Computed values

crystal & symmetry & case & experiment & method & remark & result \\
\hline
hexagonal NbSe$_{2}$ (niobium selenide) & P6$_{3}$/mmc & cell parameters taken from NbS$_{2}$ & - & PBE+D3(BJ) & - & mean nearest-neighbor separation 2.548 Å; average nearest-neighbor distance at the 3-coordinate Se site 2.548 Å \\
rhombohedral MnCdTe$_{2}$ (manganese cadmium telluride) & R3m & AFM, alternating (0001) planes & - & DFT (PBEsol) & - & mass density 5.456 g/cm³; mean nearest-neighbor separation 2.716 Å \\
rhombohedral TiFeO$_{3}$ (titanium iron oxide) & R3m & - & TiFeO3 (R-3): volume = 10.53 Å³/atom (diffraction) & DFT (PBE) & - & V/N 14.1 Å³ per atom \\
orthorhombic ordered Sn$_{0.25}$Si$_{0.75}$O$_{2}$ & Immm & -1.5% biaxial strain parallel to (010) & - & DFT (PBEsol) & without LO-TO splitting & highest Γ-point phonon frequency 960 cm-1 \\
orthorhombic Cu$_{2}$NiSnS$_{4}$ (copper nickel tin sulfide) & Fmm2 & - & - & DFT (PBE) & - & near-Fermi-level density of states (DOS, window half-width ≈ 0.4 eV) 0.600 states/eV per atom \\
Sr2TiIrO6 & P4/mbm & - & - & MACE-MPA-0 (machine-learned potential) & - & Voigt–Reuss–Hill shear modulus 61.46 GPa; polycrystalline Young's modulus (Hill) 163.7 GPa; highest phonon frequency at q = 0 for the cell used in the calculation 768.1 cm-1; energy relative to the I4/m ordering 6.274 meV/atom \\
RbKH4N2 & Pm & +0.75% uniaxial strain along [100] & - & DFT-LDA & - & largest K–ligand distance in the first coordination shell 3.030 Å; strain averaged over the two transverse directions -0.228 % \\
orthorhombic Fe$_{4}$Co$_{5}$Pt intermetallic & Cmmm & - & - & DFT-LDA & doubtful & near-Fermi-level density of states (DOS, window half-width ≈ 0.2 eV) 2.133 states/eV per atom; DOS spin polarization near E$_{F}$ -1.00 %; largest single-site spin moment (m$_{max}$) 2.479 Bohr magnetons \\
SrTaTe3 & P63/mmc & - & - & DFT (PBEsol) & - & a-axis lattice constant 7.626 Å; c lattice constant 5.973 Å; mass density 7.192 g/cm³; mean nearest-neighbor separation 2.963 Å \\
monoclinic FeNiO$_{2}$ (iron nickel oxide) & C2/m & - & - & RPBE & - & E$_{form}$ -0.83 eV atom⁻¹ \\
tetragonal In$_{3}$As$_{2}$Sb & I$\bar{4}$m2 & - & - & PBE+D3 & - & E$_{form}$ -0.18 eV atom⁻¹ \\
rhombohedral Lu$_{3}$InGaN$_{5}$ (lutetium indium gallium nitride) & R3m & - & - & DFT (PBE) & - & calculated direct band gap 1.611 eV \\
cubic MgBNi$_{3}$ & Pm$\bar{3}$m & - & - & revPBE & - & near-Fermi-level density of states (DOS, window half-width ≈ 0.2 eV) 0.770 states/eV per atom \\
smithsonite (ZnCO$_{3}$) & - & - & - & DFT-LDA & - & electron band mass 0.68 m_e \\
RuNi3Si8 & C2/m & - & - & PET-OMat-S (machine-learned potential) & - & E$_{form}$ -0.36 eV atom⁻¹ \\
Ga2Al3P2As3 & Cm & - & - & BLYP & - & V/N 23.9 Å³ per atom \\
monoclinic ordered W$_{0.5}$Mo$_{0.5}$Si$_{2}$ & P2 & - & - & DFT (PBE) & doubtful: it includes the strain energy of another functional's geometry & E$_{form}$ -0.37 eV atom⁻¹ \\
rhombohedral Ga$_{2}$NP & R3m & cell parameters taken from Al$_{2}$NP & - & DFT (PBEsol) & doubtful: the result may have an error that comes from the set-up or the analysis & mean distance between the Ga site and its first-shell neighbors 2.033 Å \\
K3Ta2NbO9 & P4/mmm & +2.25% shear strain between [100] and [001] & - & DFT (PBEsol) & - & electron band mass 0.40 m_e \\
monoclinic Li$_{3}$Na$_{3}$Cl$_{4}$I$_{2}$ & P2/m & -1.5% biaxial strain parallel to (100) & - & DFT (PBEsol) & - & electron band mass 0.40 m_e \\
PbS & - & sheet & - & HSE06@PBE & - & electron affinity 2.59 eV \\
rhombohedral Hg$_{7}$S$_{6}$Se & R3m & - & - & SevenNet-l3i5 (machine-learned potential) & - & elastic tensor component C$_{44}$ 11.62 GPa; Poisson's ratio ν$_{H}$ in the Hill approximation 0.373; longitudinal wave velocity of the polycrystalline aggregate 3.024 km s⁻¹; transverse acoustic velocity v$_{T}$ in polycrystalline form 1.361 km s⁻¹; θ$_{D}$^el 151.2 K \\
monoclinic SnSi$_{5}$Ge$_{6}$ & Pm & +1.6% [100] uniaxial strain & - & GLLB-SC & doubtful: the k-points may have missed a band edge, or a crossing of bands & electron band mass 0.36 m_e \\
cubic Mg$_{2}$PtPd intermetallic & Fm$\bar{3}$m & - & - & DFT (r2SCAN) & - & near-Fermi-level density of states (DOS, window half-width ≈ 0.2 eV) 0.348 states/eV per atom; average band velocity magnitude at E$_{F}$ 8.178 10⁵ m/s \\